Within r²SCAN+rVV10, forsterite (Mg2SiO4) (space group Pnma) is found to have a volume of 10.2 Å³ per atom. As measured, Mg2SiO4 (Pnma) has a volume of 10.36 Å³/atom (295 K, diffraction).
Within DFT (r2SCAN), MgB2N2 (space group R-3m) is found to have a density of 3.40 g/cm³, an energy above competing phases of 409 meV/atom and a cohesive energy of 5.43 eV/atom.
Ba3Nb8O11F2 (space group I4/mmm) was studied in DFT (r2SCAN), where its magnetic moment equals 0.00 μB per atom.
In2Ga13RhO24 (space group P1) was studied in r²SCANh, where its volume equals 10.8 Å³ per atom.
Within the study of a defect (r²SCAN, against HSE06's band edges), interstitial H in LiGa2Al3O8 (space group P4332) is found to have a defect's formation energy in mid-gap, under the growth that favours it of 1.10 eV.
MgSb2O6 (space group P321) was studied in r²SCAN+rVV10, where its magnetic moment equals 0.00 μB per atom.
RuPtZn6 (space group Fm-3m) was studied in DFT (r2SCAN), where its bulk modulus equals 152 GPa.
RbNi15N3 (space group Cmmm) was studied in DFT (r2SCAN), where its formation energy equals 0.04 eV per atom.
Within hybrid DFT (HSE06), Bi2Ge2S5 (space group P-3m1) is found to have a computed least direct gap of 0.98 eV.
CsSc3Zr4N8 (space group P2/m) was studied in r²SCAN+rVV10, where its bulk modulus equals 184 GPa.
Within r²SCAN+rVV10, rock-salt ScO is found to have a volume of 10.9 Å³ per atom.
Within r²SCAN+rVV10, the (001) facet of YAl3C3 (space group Pnma) is found to have a surface energy of 1.91 J/m².
Ir4SnSb3 (space group Pmm2) was studied in DFT (r2SCAN), where its magnetic moment equals 0.00 μB per atom.
NaLa3GeTe3 (space group I4132) was studied in r²SCAN+rVV10, where its formation energy equals -1.57 eV per atom.
Sr2P2S6 (space group P21/c) was studied in r²SCAN+rVV10, where its magnetic moment equals 0.00 μB per atom.
Within r²SCAN+rVV10, yuanjiangite (AuSn) is found to have a shear modulus of 24 GPa and a Young's modulus of 67 GPa. Experiment gives it a Young's modulus of 71 GPa (δ, bulk specimen, resonance).